Computed values

crystal  symmetry  case  theory  remark  result  experiment
GaAlO3  Cm, no. 8  -  DFT-PBEsol  doubtful: it relaxed to a cell whose proportions differ from the given one's by over 8%  ⟨ε_∞⟩ 2.941; static refractive index n(0) averaged over directions 1.715  -
ScPt5S  P4/mmm, no. 123  -  DFT-r2SCAN  -  V/N 16 Å³/atom  -
Ir5In  P-62m  on the lattice of Pt5In  DFT-r2SCAN  -  ab-plane electron-phonon resistivity at 300 K 50.07 μΩ·cm; phonon-limited resistivity along the c axis at 300 K 25.63 μΩ·cm; electron-phonon interaction constant lambda 0.433; electronic MFP λ_e (T = 300 K) 3.646 nm  -
Y2AlSi2  Immm, no. 71  -  SCAN+rVV10  -  N(E) within ~0.2 eV of E_F 0.453 states/eV per atom  -
perovskite strontium ferrate(IV)  -  (110) biaxial strain, ε = +1.5%  DFT-HSE06  -  calculated band gap E_g 0.0 eV  SrFeO3 (Pm-3m): band gap = 0.0 eV (film, ellipsometry)
BaSrTa2O6  P4/mmm, no. 123  -  MACE-MPA-0 (machine-learned potential)  -  elastic constant C44 51.79 GPa; VRH Poisson's ratio 0.317; longitudinal wave velocity of the polycrystalline aggregate 5.680 km s⁻¹; polycrystalline shear wave velocity 2.941 km s⁻¹; Debye temperature (elastic) 409.1 K  -
InGa2AsP2  I-4m2  -  PBE0-1/3  -  calculated band gap E_g 2.7 eV  -
Mg3Hf2TiIr3Al3  Imm2, no. 44  +1.5% (001) biaxial strain, out-of-plane dimension fixed  DFT (LDA)  -  calculated minimum direct band gap 1.149 eV  -
MgSnSiO5  Cc, no. 9  -  MACE-MPA-0 (machine-learned potential)  -  E_form -2.5 eV atom⁻¹  -
B2NP  I-42d  at 6 GPa  DFT (LDA)  -  V/N 8 Å³/atom  -
CaMn3O6  R3, no. 146  -  DFT-HSE06  -  mass density 4.632 g/cc; nearest-neighbor distance averaged over all atoms 1.942 Å; unit cell dimension a 5.058 Å; unit-cell parameter c 14.61 Å; average nearest-neighbor distance at the 6-coordinate Ca site 2.329 Å  -
ScGe2  Cmcm  +3.6% uniaxial strain along [001]  DFT (LDA)  -  lowest ω_opt(Γ) (< 0 if imaginary) 84.99 1/cm  -
LiAlS2  P-4m2  -  TM  -  E_form -1.3 eV atom⁻¹  -
Ta5Cu  Cmmm, no. 65  -  MACE-MPA-0 (machine-learned potential)  -  E_form 0.1 eV atom⁻¹  -
Zn2GaAl  C2/m  -  DFT-HSE06  without LO-TO splitting  maximum zone-center phonon frequency (no LO-TO splitting) 250 1/cm  -
aluminum monosulfide (AlS)  Fmm2, no. 42  -  SevenNet-l3i5+D3(BJ) (machine-learned potential)  without LO-TO splitting  maximum zone-center phonon frequency (no LO-TO splitting) 573 1/cm  -
ScNbCo4  F-43m, no. 216  (110) biaxial strain, ε = +2%  PBEsol+DMFT  -  max. long-lived d moment (PM state) 0.271 μ_B; maximum equal-time d-shell moment 1.778 μ_B; quasiparticle mass enhancement factor m*/m_b 1.456  -
Pd4Si  Cmmm, no. 65  -  PET-MAD-S 1.6 (machine-learned potential)  -  V/N 15 Å³/atom  -
Mg2AlNbO6  I4/m  -  DFT-PBEsol  -  V/N 10 Å³/atom  -
WPt  Pmma, no. 51  using the TaPt cell parameters  DFT-r2SCAN  -  room-temperature resistivity 23 μΩ·cm  -
Ca2SeS2  C2/m  -  DFT-PBEsol  without LO-TO splitting  maximum zone-center phonon frequency (no LO-TO splitting) 269 1/cm  -
CaC2N2SeS  P-1, no. 2  -  DFT-PBEsol  doubtful: it relaxed to a cell whose proportions differ from the given one's by over 8%  total (electronic + ionic) dielectric constant 8  -
ScZrRuRh  F-43m, no. 216  -  DFT-HSE06  without LO-TO splitting  maximum zone-center phonon frequency (no LO-TO splitting) 260 1/cm  -
LaLu3O6  Pmn21, no. 31  -  DFT-r2SCAN  -  total (electronic + ionic) dielectric constant 25  -
Cu3SbS4  P-43m, no. 215  -  DFT-PBEsol  -  N(E) within ~0.4 eV of E_F 0.362 states/eV per atom  -
RbCdYBr6  P312, no. 149  -  DFT-HSE06  -  calculated minimum direct band gap 4.589 eV  -
Au3In  Pm-3m, no. 221  -  DFT-HSE06  -  E_form -0.1 eV atom⁻¹  -
Sr2Au4ZnAgAl4  C2/m  at 1 GPa  DFT-r2SCAN  -  V/N 21 Å³/atom  -
MgZnInSn  P3m1, no. 156  -  PET-MAD-S 1.6 (machine-learned potential)  -  E_form 0.0 eV atom⁻¹  -
ZnPbSn2P3Sb  P1  +1% biaxial strain in the (100) plane, other dimensions held  DFT-HSE06  -  calculated band gap E_g 0.4 eV  -
VW2N3  P-62c, no. 190  -  DFT-r2SCAN  -  V/N 10 Å³/atom  -
CrW3Si8  C222, no. 21  -  DFT-PBEsol  doubtful: the cell and its end members may not have kept one structure  ΔE_mix vs. Fddd CrSi2 and Fddd WSi2 13.88 meV atom⁻¹  -